Computed values

SevenNet-l3i5 (machine-learned potential) run on Cu2Mn2AsPb in P4mm, No. 99 finished: heat of formation = 0.1 eV/atom
PET-OMat-S (machine-learned potential) run on In2AuSb3 in Imm2, No. 44 finished: heat of formation = 0.0 eV/atom
revTPSS run on Ru2CoNiAl4 in R-3m, No. 166 finished: heat of formation = -0.7 eV/atom
GGA-PBE run on Hf2ZrTiO8 in I-42m, No. 121 (remark: doubtful: it includes the strain energy of another functional's geometry) finished: heat of formation = -3.3 eV/atom
rev-vdW-DF2 run on V2ZrTi2N5 in Cm, No. 8 (remark: doubtful: it includes the strain energy of another functional's geometry) finished: heat of formation = -1.6 eV/atom
GGA-PBE run on WMoGe2Si2 in Cm, No. 8 finished: heat of formation = -0.2 eV/atom
r²SCAN run on MgCdHg2Te4 in Pmm2 finished: heat of formation = -0.5 eV/atom
MACE-MPA-0 (machine-learned potential) run on MoSi2-type Au2Al finished: heat of formation = -0.3 eV/atom [experiment: Au2Al (γ): formation enthalpy -0.3617 eV/atom]
GGA-PBE run on NaLaTi2Se6 in P4/mmm, No. 123 (remark: doubtful: it includes the strain energy of another functional's geometry) finished: heat of formation = -1.1 eV/atom
GGA-PBE run on AlTaO4 (aluminium tantalate) in Cmc21, No. 36 finished: heat of formation = -2.7 eV/atom
PBE+U run on Rb2MgFeF6 in R-3m, No. 166 finished: heat of formation = -3.2 eV/atom
r²SCAN run on HfWN2 in P-6m2, No. 187 finished: heat of formation = -0.9 eV/atom
r²SCAN+rVV10 run on SnPTe3 in C2/m, No. 12 (remark: doubtful: it includes the strain energy of another functional's geometry) finished: heat of formation = 0.0 eV/atom
GGA-PBEsol run on NaZnP in P4/nmm, No. 129 finished: heat of formation = -0.4 eV/atom
GGA-PBEsol run on Sn2SSe in R-3m finished: heat of formation = -0.4 eV/atom
MACE-MPA-0 (machine-learned potential) run on LiPSe2 in C2/m finished: heat of formation = -0.5 eV/atom
PET-OMat-S (machine-learned potential) run on AgCu2Al in F-43m, No. 216 finished: heat of formation = -0.1 eV/atom
GGA-PBE run on TaZr3Si2Ge2 in Pm, No. 6 finished: heat of formation = -0.7 eV/atom
GGA-PBEsol run on CuSbTe2 in R3m finished: heat of formation = 0.1 eV/atom
GGA-PBE run on GaInAsSb in R3m, No. 160 (remark: doubtful: it includes the strain energy of another functional's geometry) finished: heat of formation = -0.2 eV/atom
GGA-PBE run on LaMnO3 in R-3c finished: heat of formation = -2.6 eV/atom [experiment: LaMnO3 (Pnma): formation enthalpy -1425 kJ/mol (298.15 K, experimental standard enthalpy)]
LAK run on SnCSi in C2/m, No. 12 (remark: doubtful: it includes the strain energy of another functional's geometry) finished: heat of formation = 0.6 eV/atom
r²SCAN run on MgYGaO4 in I4mm, No. 107 (remark: doubtful: it includes the strain energy of another functional's geometry) finished: heat of formation = -2.7 eV/atom
GGA-PBE run on Be4MoCr in P-3m1, No. 164 finished: heat of formation = -0.2 eV/atom
r²SCAN run on Nb3W3Co6Ag in Cm, No. 8 (remark: doubtful: it includes the strain energy of another functional's geometry) finished: heat of formation = 0.2 eV/atom
GGA-PBEsol run on δ-tantalum mononitride finished: heat of formation = -1.1 eV/atom [experiment: TaN (phase not stated): formation enthalpy -252.3 kJ/mol (298 K)]
PBE+U run on BaCr2Sb2O7 in C2 finished: heat of formation = -2.1 eV/atom
SevenNet-l3i5 (machine-learned potential) run on CrMnSe2 in P4/mmm, No. 123 finished: heat of formation = -0.3 eV/atom
MACE-MPA-0 (machine-learned potential) run on ZrMoSe4 in P2/m, No. 10 (remark: doubtful: it includes the strain energy of another functional's geometry) finished: heat of formation = -0.8 eV/atom
SevenNet-l3i5 (machine-learned potential) run on Na8GaNbO8 in C2/m finished: heat of formation = -1.6 eV/atom
GGA-PBEsol run on Ge2BiSbTe5 in P1, No. 1, ordered, space group P1, 67% unlike pairs finished: heat of formation = -0.1 eV/atom
GGA-PBEsol run on Ti2MnIr in P4/mmm finished: heat of formation = -0.7 eV/atom